First-principles data

Compound  Space group  System  Functional  Remark  Result  measured
cobalt blue (CoAl2O4)  -  -  rSCAN  -  calculated electronic band gap 2.36 eV  CoAl2O4 (Fd-3m): band gap = 3.9 eV (powder, nanostructure, diffuse reflectance)
intermetallic FeCoNi  I4mm, tetragonal  +2% biaxial strain in the (100) plane, other dimensions held  PBE  -  net spin moment 1.68 μ_B/atom  unstrained Fe0.333Co0.333Ni0.333 (alloy, Fm-3m): saturation moment per atom = 1.702 μB (5 K, SQUID magnetometry)
platinum palladium germanide (Pt3Pd5Ge8)  Pm, monoclinic  +1% biaxial strain in the (100) plane  MACE-MPA-0 (machine-learned potential)  -  strain energy 1.532 meV atom⁻¹; avg. in-plane stress (+ = tension) 1.468 GPa  -
titanium indium oxide (TiIn3O6)  R3, rhombohedral  +3.6% uniaxial strain along [11-20]  LDA  -  net spin moment 0.00 μ_B/atom  -
Co3W3Ge2Si  P-6, hexagonal  -  MACE-MPA-0 (machine-learned potential)  -  VRH shear modulus G 89.46 GPa; E_VRH 237.6 GPa; single-crystal elastic constant C11 339.1 GPa; single-crystal elastic constant C12 166.9 GPa; single-crystal elastic constant C13 195.4 GPa; single-crystal elastic constant C33 283.0 GPa  -
intermetallic Ba3Al2Sn2  Immm, orthorhombic  -  PBEsol  -  E_form -0.54 eV per atom  -
lithium nitridoferrate(III) (Li3FeN2)  Ibam, orthorhombic  -  RPBE  doubtful: it includes the strain energy of another functional's geometry  E_form -0.37 eV per atom  -
indium gallium nitride (InGaN2)  Cm, monoclinic  -0.8% uniaxial strain along [100]  PBE  -  atomic volume 13.8 Å³/atom  -
gallium monosulfide (GaS)  -  freestanding sheet  PW91  -  E_vac − E_VBM 6.32 eV  -
hafnium zirconate (HfZrO4)  P2_1/m, monoclinic  -1.2% biaxial strain in the (010) plane  PBE  -  cell parameter a 5.184 angstrom; length of lattice vector b 3.643 angstrom; lattice parameter c 7.129 angstrom; D_calc 8.231 g/cm3; average distance from each atom to its closest neighbor 2.074 angstrom; minimum distance from Hf to its nearest neighbors 2.072 angstrom  -
dipotassium telluride (K2Te)  Fm-3m, cubic  -  r2SCAN+D3(BJ)  -  atomic volume 44.2 Å³/atom  volume = 46.50 Å³/atom (diffraction)
zinc telluride (ZnTe)  -  -  PET-MAD-S 1.6+D3(BJ) (machine-learned potential)  -  atomic volume 28.0 Å³/atom  volume = 28.08 Å³/atom (diffraction)
yttrium lutetium tantalum oxide (YLuTa2O8)  C2, monoclinic  -  HSE06@PBE  -  calculated electronic band gap 6.02 eV  -
magnesium zinc oxide (MgZn5O6)  Cm, monoclinic  +3.6% uniaxial strain along [001]  MACE-MPA-0 (machine-learned potential)  -  strain energy 5.110 meV atom⁻¹; uniaxial stress (+ tensile, − compressive) 3.778 GPa  -
CdZnSeTe  R3m  -3.6% biaxial strain in the (10-10) plane  Stillinger-Weber (force field)  -  lowest zone-center optical phonon frequency (negative if imaginary) 68.13 cm⁻¹  -
Pb2SSe  R-3m, rhombohedral  -  r²SCAN  -  E_form -0.68 eV per atom  -